GGA-PBEsol gives SrIrGe3 (space group I4mm) (-0.75% uniaxial strain along [110]) a mean atomic volume of 19.9 Å3/atom. rVV10 gives C<sub>12</sub>H<sub>10</sub>Cl<sub>2</sub>HgN<sub>2</sub>O<sub>4</sub> (space group P-1) (-1.5% biaxial strain in the (001) plane) a mean atomic volume of 10.9 Å3/atom. Measurements on unstrained C12H10Cl2HgN2O4 (P-1) find a volume of 11.63 Å³/atom (298 K, diffraction). PET-OMAD-S (machine-learned potential) predicts that Ag3 Ru4 (space group R-3m) has a mean atomic volume of 14.8 Å3/atom. GGA-PBEsol predicts that Ca2 Sr1 Te3 (space group C2/m) (Immm order) has a mean atomic volume of 32.9 Å3/atom.